DFT-r2SCAN predicts that ZrTiVN3 (P3m1) (+2.4% biaxial strain in the (0001) plane) has a cell volume per atom of 10.3 Å³/atom. PET-OMat-S (machine-learned potential) predicts that monoclinic Ga2AlP3 (Cm) (Cm ordering, 44% unlike pairs) has a cell volume per atom of 20.9 Å³/atom. EAM (force field) gives tetragonal Fe4CoAl5 (P4/mmm) a cell volume per atom of 13.3 Å³/atom. PET-OMat-S (machine-learned potential) gives tetragonal Pt3PdNi4 (P4mm) a cell volume per atom of 13.3 Å³/atom. r²SCAN+D3(BJ) gives WSeS (Imm2) a cell volume per atom of 19.3 Å³/atom. DFT-r2SCAN gives trigonal Ga2InPAs2 (P3m1) (-1.5% (0001) biaxial strain) a cell volume per atom of 23.2 Å³/atom. SevenNet-0 (machine-learned potential) gives tetragonal SrAg2S2 (I4_1/amd) a cell volume per atom of 24.6 Å³/atom. r²SCAN+D3(BJ) gives trigonal InGeP (P3m1) (+1.5% (0001) biaxial strain) a cell volume per atom of 25.1 Å³/atom. DFT-PBEsol predicts that trigonal Nb2C (P-3m1) (+0.75% (10-10) biaxial strain) has a cell volume per atom of 13.9 Å³/atom. DFT-r2SCAN gives rhombohedral Ti3Si4C7 (R3m) (at 3 GPa) a cell volume per atom of 11.3 Å³/atom. DFT-r2SCAN predicts that orthorhombic HgGeSe (Pmn2_1) (+3.6% (001) biaxial strain) (remark: doubtful: it relaxed to a cell whose proportions differ from the given one's by over 8%) has a cell volume per atom of 29.3 Å³/atom. DFT-PBEsol predicts that orthorhombic TaW7 (Cmmm) has a cell volume per atom of 15.9 Å³/atom. DFT-HSE06 predicts that tetragonal SrZrN2 (I-42d) (at 3 GPa) has a cell volume per atom of 17.1 Å³/atom. Experiment gives SiO2 (P3121) a volume of 12.58 Å³/atom (diffraction). DFT (LDA) predicts that beta-cristobalite SiO2 (I-42d) has a cell volume per atom of 13.0 Å³/atom. DFT-PBEsol gives Ta2V4FeIr (Pm) (+0.5% uniaxial strain along [010]) a cell volume per atom of 14.0 Å³/atom. PET-OMat-S (machine-learned potential) gives Mg3STe2 (Imm2) a cell volume per atom of 30.2 Å³/atom. DFT-r2SCAN gives orthorhombic W2MoCo3 (Pmm2) (+1.2% (010) biaxial strain) a cell volume per atom of 13.1 Å³/atom. DFT-HSE06 gives rhombohedral Cd2SiGeO6 (R-3) (R-3 ordering, 0% unlike pairs) a cell volume per atom of 10.9 Å³/atom. r²SCAN+rVV10 predicts that MoSn2S4Se2 (C2/m) has a cell volume per atom of 22.8 Å³/atom. DFT-PBEsol gives tetragonal LaScAl2O6 (P4/mmm) a cell volume per atom of 10.1 Å³/atom. DFT-HSE06 gives monoclinic Ag3Zn8 (C2/m) a cell volume per atom of 15.4 Å³/atom. DFT-HSE06 gives monoclinic Y3Ru2Zn4 (C2/m) (+2% (001) biaxial strain) a cell volume per atom of 19.9 Å³/atom. DFT-HSE06 predicts that orthorhombic Re2AlGaSi2 (Pmma) has a cell volume per atom of 13.4 Å³/atom. r²SCAN-L predicts that hexagonal Mg3PN3 (P6_3/mmc) (at 6 GPa) has a cell volume per atom of 12.3 Å³/atom. DFT (LDA) gives trigonal CoNi4Al5 (P3m1) (-1.2% (0001) biaxial strain) a cell volume per atom of 11.9 Å³/atom. Experimentally, Li2HfF6 (P-31m) at ambient pressure has a volume of 11.06 Å³/atom (293 K, diffraction). r²SCAN+SOC gives Li2HfF6 (P-31m) (at 9 GPa) a cell volume per atom of 9.8 Å³/atom. MACE-MPA-0 (machine-learned potential) predicts that tetragonal CoZn3 (I4/mmm) has a cell volume per atom of 13.0 Å³/atom. DFT-HSE06 gives CaPdGa (P21/c) a cell volume per atom of 21.1 Å³/atom. When WSe2 (P63/mmc) is measured, the volume is 20.15 Å³/atom (diffraction). r²SCAN+D3(BJ) gives monoclinic WSe2 (P2_1/m) a cell volume per atom of 21.6 Å³/atom. r²SCAN+D3(BJ) gives rhombohedral Bi2Sb2Se3Te3 (R3m) (R3m ordering, 0% unlike pairs) a cell volume per atom of 30.8 Å³/atom. MACE-MPA-0 (machine-learned potential) predicts that tetragonal Cs5AuO2Te (P4/mmm) has a cell volume per atom of 40.4 Å³/atom. DFT (LDA) gives tetragonal Sc2TiZnN (P4/mmm) (-4.5% strain applied along the [001] axis) a cell volume per atom of 14.6 Å³/atom.